First-principles data

When the 193Ir Mössbauer spectrum of PdIrSe6 (P-1) is calculated with r2SCAN+rVV10, the quadrupole splitting (QS) at the Ir site is 1.31 mm/s, the electric field gradient Vzz at Ir is 7.68 ×10²¹ V/m² and the η of the EFG at Ir is 0.82.

When a vacant Te site in VNbCu6Te8 (P-42m, no. 111) (4n position, fractional coordinates 0.25, 0.25, 0.37) is calculated with r2SCAN+rVV10 with HSE06 band edges (remark: further charges may be stable), the (+/0) defect level above the top of the valence band is 0.45 eV and the donor ionization energy (+/0) is 0.90 eV.

When ZrMn2CP (Cmcm) is calculated with r2SCAN with spin–orbit coupling, the orbital moment μL of Mn for spins parallel to the a axis is 0.011 Bohr magnetons and the μ_orb of Mn (spins ∥ b) is 0.018 Bohr magnetons.

We ran r2SCAN with spin–orbit coupling on Fe3Nb2Ge (R-3m, no. 166) and found that its local orbital moment on Nb for spin quantisation along the c axis is 0.009 Bohr magnetons and its orbital moment μL of Fe for spins parallel to the a axis is 0.055 Bohr magnetons.

We ran DFT-r2SCAN on the 197Au Mössbauer spectrum of AuPt3Mg4 (P4/mmm, no. 123) and found that its quadrupole splitting (QS) at the Au site is 1.06 mm/s, its electric field gradient Vzz at Au is 9.97 ×10²¹ V/m² and its η of the EFG at Au is 0.00.

We ran r2SCAN with spin–orbit coupling on MnMgSe2 (R3m, no. 160) and found that its magneto-crystalline anisotropy energy E_MCA is 0.029 meV per magnetic atom.

When Zn4AuMn (P6/mmm, no. 191) is calculated with DFT-r2SCAN, the electric field gradient Vzz at Au is -10.2 ×10²¹ V/m² and the η of the EFG at Au is 0.00.

We ran r2SCAN with spin–orbit coupling on Tl3Mn2Cl2F5 (I4/mmm) and found that its local orbital moment on Mn for spin quantisation along the c axis is 0.002 Bohr magnetons and its orbital magnetic moment of manganese with spins along [110] is 0.002 Bohr magnetons.

We ran r2SCAN+rVV10 with HSE06 band edges on Si on Al's site in CH10AlFN2O6P2 (Cmcm) (in equilibrium with the phases into which the crystal would decompose) and found that its defect formation energy at the valence band maximum (q = 0) is 3.20 eV.

We ran r2SCAN with spin–orbit coupling on MnSe5 (P2/m, no. 10) and found that its orbital magnetic moment of manganese with spins along [1 0 0.87] is 0.027 Bohr magnetons.

We ran r2SCAN with HSE06 band edges on a Nb-on-Mg antisite in NbMg2N3 (C2/c, no. 15) (Δμ at the growth limit of lowest defect ΔHf) (remark: further charges may be stable) and found that its defect formation energy at the valence band maximum (q = +3) is -3.93 eV and its defect formation energy at the valence band maximum (q = +2) is -2.27 eV.

When Ba3O2 (I41md, no. 109) is calculated with r2SCAN+rVV10, the magnetization M is 0.00 μB/atom.

We ran DFT-r2SCAN on the 193Ir Mössbauer spectrum of Ir2CrAl (I4/mmm) and found that its quadrupole splitting (QS) at the Ir site is 2.73 mm/s, its electric field gradient Vzz at Ir is 17.7 ×10²¹ V/m² and its η of the EFG at Ir is 0.01.

We ran DFT-r2SCAN on the 193Ir Mössbauer spectrum of IrRhFe (I4mm, no. 107) and found that its quadrupole splitting (QS) at the Ir site is 0.62 mm/s, its electric field gradient Vzz at Ir is 3.97 ×10²¹ V/m² and its η of the EFG at Ir is 0.28.

When Rb6AlS4 (P63mc) is calculated with r2SCAN+rVV10, the magnetization M is 0.00 μB/atom.

We ran r2SCAN with spin–orbit coupling on ordered GeTe0.8Se0.2 (C2/m, no. 12) (remark: The undoped crystal's own electrons and holes change the coefficient by 10 μV/K or more up to 10¹⁸ per cm³ at 300 K, up to 10¹⁹ at 600 K and up to 10²⁰ at 900 K, and the second set's often at heavier doping and lower temperature too. Those values hang on the gap, and on giving electrons and holes the same relaxation time. r2SCAN usually makes a gap too narrow. HSE06 gives these bands a gap of 0.27 eV) and found that its electrical conductivity per relaxation time σ/τ of the undoped material at 900 K is 14 ×10¹⁸ per Ω m s.

When NbSrH5 (Pnnm, no. 58) is calculated with r2SCAN shifted to the HSE06 gap, the long-wavelength limit of the optical refractive index n∞ is 4.59 and the static electronic birefringence is 5.132.

We ran r2SCAN with HSE06 band edges on Nb on Ti's site in Mg6TiO8 (Fm-3m) (remark: further charges may be stable) and found that its classical barrier height Eb for nonradiative h⁺ capture at q = 0 is 2.88 eV.

When F incorporated on the O sublattice in ordered Ba0.8Sr0.2O (I4/m, no. 87) (Wyckoff position 2b at (0, 0, 0.5), most favourable chemical potential limit for the defect) is calculated with r2SCAN with HSE06 band edges (remark: further charges may be stable), the defect formation energy at the valence band maximum (q = 0) is 0.39 eV.

We ran r2SCAN with spin–orbit coupling on Mn3PSe8 (R-3m, no. 166) and found that its anisotropy constant K is -0.42 MJ/m³ and its magneto-crystalline anisotropy energy E_MCA is -0.23 meV per magnetic atom.

When MnRbH2Cl8 (P-1, no. 2) is calculated with r2SCAN+U+rVV10, the H–Cl nearest-neighbor distance is 1.31 Å, the Mn–Cl nearest-neighbor distance is 2.25 Å and the Rb–Cl nearest-neighbor distance is 3.30 Å.

When a vacant Si site in AgBa2Si3 (Fddd, no. 70) (Wyckoff site 32h, x = 0.11, y = 0.3, z = 0.88) is calculated with DFT-HSE06 (remark: further charges may be stable), the (+/0) defect level above the top of the valence band is 0.06 eV and the donor ionization energy (+/0) is 0.10 eV.

When FePtCu (P21/m) is calculated with DFT-r2SCAN, the electric field gradient Vzz at Pt is 3.81 ×10²¹ V/m² and the η of the EFG at Pt is 0.58.

When Zn6Pt5Ir (P2/m, no. 10) is calculated with DFT-r2SCAN, the electric field gradient Vzz at Ir is 19.1 ×10²¹ V/m², the η of the EFG at Ir is 0.23, the absolute value of the nuclear quadrupole coupling constant of iridium is 377 MHz and the maximum iridium nuclear quadrupole resonance (NQR) frequency is 190 MHz.

When holes in bixbyite La2O3 is calculated with r2SCAN with spin–orbit coupling, the maximum power factor per unit relaxation time (PF/τ) at 900 K is 6.9 ×10¹⁰ W/(m K² s).

When Si incorporated on the Al sublattice in orthorhombic AlAgO2 (assuming phase equilibrium with the bulk decomposition products) is calculated with r2SCAN with HSE06 band edges (remark: further charges may be stable), the defect formation energy at the valence band maximum (q = 0) is 0.99 eV.

We ran DFT-r2SCAN on the 197Au Mössbauer spectrum of Au2CaBa2 (P4/mbm, no. 127) and found that its quadrupole splitting (QS) at the Au site is -1.02 mm/s, its electric field gradient Vzz at Au is -9.34 ×10²¹ V/m² and its η of the EFG at Au is 0.42.

We ran DFT-r2SCAN on SnIrCoTi (F-43m, no. 216) and found that its TC is 174 K, its mean-field estimate of the ordering temperature is 198 K, its paramagnetic Curie–Weiss temperature is 198 K, its magnon energy bandwidth is 59 meV, its spin wave stiffness parameter Dsw is 254 meV Å² and its exchange stiffness is 3.4 pJ/m.

We ran G₀W₀@HSE06 on cubic WAg2O4 (at the r²SCAN equilibrium geometry) and found that its calculated Eg is 4.34 eV. Experiment gives it a band gap of 3.21 eV (powder, diffuse reflectance).

When AgSn4(PO4)6 (P-1) (at 300 K) is calculated with DFT-r2SCAN, the a-axis lattice thermal conductivity is 1.6 W m-1 K-1, the κph ∥ b is 1.7 W m-1 K-1 and the LTC along the c-axis is 1.9 W m-1 K-1.

We ran DFT-r2SCAN on Cu2ZnSiSe2S2 (Fmm2) and found that its m* (hole polaron) is 0.76 m0.

When AlPdFeHf (F-43m, no. 216) is calculated with r2SCAN with spin–orbit coupling, the local orbital moment on Fe for spin quantisation along the c axis is 0.040 Bohr magnetons and the orbital moment μL of Fe for spins parallel to the a axis is 0.033 Bohr magnetons.